At the PET-MAD-S 1.6 (machine-learned potential) level, La2Ag3Pd3Al4 intermetallic [Amm2] (under biaxial strain of -0.8% in the (100) plane) shows an average volume per atom of 19.0 Å³ per atom.

At the GFN1-xTB (tight binding) level, ordered Si0.5Sn0.5 [P6_3mc] (pressurized to 2 GPa) shows an average volume per atom of 26.7 Å³ per atom.

According to PET-OMat-S (machine-learned potential), PbSi2C3 [P3m1] (pressurized to 6 GPa) has an average volume per atom of 12.5 Å³ per atom.

According to SevenNet-0 (machine-learned potential), CdZn4O5 [R3m] has an average volume per atom of 13.3 Å³ per atom.

At the MACE-MPA-0 (machine-learned potential) level, ordered Zr0.5Ti0.5C [R-3m] shows an average volume per atom of 11.8 Å³ per atom.

According to DFT (r2SCAN), yttrium indium aluminum arsenide (YInAl2As4) [P4/mmm] has an average volume per atom of 21.5 Å³ per atom.

At the DFT-PBEsol level, CdMnSeTe [Cm] (+0.75% uniaxial strain along [100]) shows an average volume per atom of 28.7 Å³ per atom.

According to SevenNet-l3i5 (machine-learned potential), Hf4PdCd [C2/m] has an average volume per atom of 20.8 Å³ per atom.

At the DFT (r2SCAN) level, YbPd2Pb2 intermetallic [I4/mmm] (pressurized to 4.5 GPa) shows an average volume per atom of 23.4 Å³ per atom.

According to DFT-PBEsol, HfSi2GeO8 [Pm] has an average volume per atom of 13.9 Å³ per atom.

According to GFN1-xTB (tight binding), SiGe [P3m1] has an average volume per atom of 23.1 Å³ per atom.

At the DFT-PBEsol level, lithium chromium fluoride (Li2CrF6) [P4_2/mnm] (under uniaxial strain of +1% in the [001] direction) shows an average volume per atom of 10.3 Å³ per atom. In the lab, unstrained Li2CrF6 (P21/c) shows a volume of 10.38 Å³/atom (diffraction).

According to MACE-MPA-0 (machine-learned potential), ordered Ga0.25Al0.75Sb [P-4m2] has an average volume per atom of 29.9 Å³ per atom.

At the DFT-PBE level, GaB2P3 [Cmc2_1] (under biaxial strain of -1.2% in the (100) plane) shows an average volume per atom of 14.1 Å³ per atom.

At the rigid-ion Morse (force field) level, Ge2SnSiO8 [Pm] (under biaxial strain of -1% in the (001) plane) shows an average volume per atom of 9.6 Å³ per atom.

At the MACE-MPA-0 (machine-learned potential) level, rubidium oxide (RbO) [Fm-3m] shows an average volume per atom of 26.6 Å³ per atom.